DFT results

Task: estimate the DFT-LDA result for tetragonal CaCdO₂ in No. 123.
Answer: lowest optical phonon at the zone centre (negative if imaginary) 132.8 cm⁻¹

Q: What does GLLB-SC give for tetragonal LiTaO₃ in No. 127?
A: The calculated band gap is 4.75 eV.
Measurements on LiTaO3 (R3c) find a band gap of 4.53 eV (powder, diffuse reflectance).

Q: What does HSE06@PBE give for cubic Sn₃N₄ in No. 220?
A: The calculated band gap is 1.04 eV.
As measured, Sn3N4 (γ, spinel, Fd-3m) has a band gap of 1.55 eV.

Q: What does GGA-PBE give for monoclinic Zn₂Ta₂O₇ in No. 12?
A: The formation energy is -2.25 eV/atom.

Q: What does GGA-PBEsol give for W4Mo3N7 in P-6m2?
A: The density of states within about 0.4 eV of the Fermi level is 0.535 states/eV per atom.

Task: estimate the HSE03 result for half-Heusler DyNiSb.
Answer: net magnetic moment 1.67 μB/atom

Q: What does MACE-MPA-0 (machine-learned potential) give for orthorhombic Pd₂Pt₃Ni₃ in No. 47?
A: The lowest optical phonon at the zone centre (negative if imaginary) is 84.24 cm⁻¹.

Task: estimate the LDA (VWN) result for SnGe in F-43m (remark: doubtful).
Answer: density of states within about 0.2 eV of the Fermi level 0.076 states/eV per atom

Task: estimate the MACE-MPA-0 (machine-learned potential) result for cubic RhCuAl₂ in No. 225 (+2.25% shear strain between [001] and [110]).
Answer: energy relative to the unstrained cell 1.961 meV/atom and shear stress 2.102 GPa

Task: estimate the GGA-PBE result for B8 MgTe.
Answer: bulk modulus 46 GPa

Task: estimate the GGA-PBE result for tetragonal Ag₂AlInTe₄ in No. 82 (+1.6% biaxial strain in the (001) plane, other dimensions held).
Answer: calculated smallest direct gap 0.443 eV

Q: What does GGA-PBEsol give for rhombohedral Li₈HfO₆ in No. 148 (at 3 GPa)?
A: The calculated smallest direct gap is 5.806 eV.

Q: What does GGA-PBEsol give for double perovskite Ba₂ZnMoO₆?
A: The mean electron effective mass is 1.41 m_e.

Task: estimate the SevenNet-0 (machine-learned potential) result for trigonal Sb₅GaN₄As₂ in No. 157 (on the lattice of In5GaN4As2).
Answer: lowest optical phonon at the zone centre (negative if imaginary) -70.73 cm⁻¹

Q: What does PET-MAD-S 1.6+D3(BJ) (machine-learned potential) give for rhombohedral YSc₃Al₄N₈ in No. 166?
A: The shear modulus (Hill average) is 161.9 GPa, the Young's modulus (Hill average) is 388.0 GPa, the elastic constant C11 is 445.9 GPa, the elastic constant C12 is 113.3 GPa, the elastic constant C13 is 78.25 GPa and the elastic constant C33 is 496.7 GPa.

Task: estimate the PET-OMat-S (machine-learned potential) result for cubic Na₃Bi in No. 225.
Answer: volume 28.7 Å³/atom

Q: What does GGA-PBEsol give for orthorhombic Co₃NiSi₈ in No. 47?
A: The calculated band gap is 0.00 eV.

Q: What does MACE-MPA-0 (machine-learned potential) give for orthorhombic AgCo₂Sn in No. 25 (remark: without LO-TO splitting)?
A: The highest zone-center phonon frequency is 215 cm-1.

Q: What does GGA-PBEsol give for Rh2O3(II)-type Ga₂O₃?
A: The longest distance from Ga to its first shell of neighbours is 2.134 Å.

Task: estimate the DFT-LDA result for monoclinic CaMgTe₄ in No. 14.
Answer: calculated band gap 1.29 eV

Task: estimate the PBE+rVV10L result for Nb4ZrSe9Te in P3m1 (remark: doubtful: it includes the strain energy of another functional's geometry).
Answer: formation energy -0.86 eV/atom

Task: estimate the GGA-PBE result for cubic Rb₃CsCl₃I in No. 221 (-2% uniaxial strain along [110]).
Answer: volume 43.3 Å³/atom

Q: What does DFT-LDA give for a 2D sheet of ZrTe₂I₂?
A: The electron affinity is 4.58 eV.

Task: estimate the DFT-LDA result for trigonal AlBN₂ in No. 156.
Answer: formation energy -1.24 eV/atom

Task: estimate the RPBE result for marcasite-type RuP₂ in No. 58.
Answer: lowest optical phonon at the zone centre (negative if imaginary) 186.7 cm⁻¹

Task: estimate the GGA-PBE result for orthorhombic MgSiV₂O₈ in No. 38.
Answer: formation energy -2.20 eV/atom

Q: What does r²SCAN give for hexagonal SrAlGa in No. 187?
A: The volume is 26.8 Å³/atom.

Task: estimate the SevenNet-l3i5 (machine-learned potential) result for orthorhombic HfWTi₂O₈ in No. 47.
Answer: volume 11.7 Å³/atom

Q: What does rigid-ion Morse (force field) give for monoclinic ZrO₂ in No. 14 (+3% biaxial strain in the (001) plane)?
A: The energy relative to the unstrained cell is 34.09 meV/atom and the mean in-plane stress, positive in tension is 14.99 GPa.

Q: What does GGA-PBEsol give for a 2D sheet of ZrSnS₄ (+2.4% uniaxial strain in its plane, at right angles to a shortest lattice vector) (remark: without LO-TO splitting)?
A: The highest zone-center phonon frequency is 341 cm-1.

Task: estimate the r²SCAN result for monoclinic HfTi₇N₈ in No. 10 (-1% biaxial strain in the (100) plane).
Answer: density of states within about 0.4 eV of the Fermi level 0.393 states/eV per atom, energy relative to the unstrained cell 3.942 meV/atom and mean in-plane stress, positive in tension -6.430 GPa

Q: What does GGA-PBE give for monoclinic VMo₃N₂ in No. 12?
A: The formation energy is -0.47 eV/atom.